{"formula": "CoCu2", "sg": "#10", "case": "(001) surface plane, slab thickness = 12.3 Å", "xc": "HSEsol", "theoretical electronic band gap [eV]": 0.00}
{"formula": "MgHf2S4", "sg": "#12", "xc": "HSE", "theoretical electronic band gap [eV]": 0.00}
{"formula": "SnGeS3", "sg": "#14", "lab value": "band gap 2.23 eV", "xc": "sX-LDA", "theoretical electronic band gap [eV]": 1.80}
{"formula": "Mo6Cr7", "sg": "R-3m", "case": "(10-11) surface, 4.1 Å film", "xc": "r²SCAN", "remark": "doubtful", "theoretical electronic band gap [eV]": 0.00}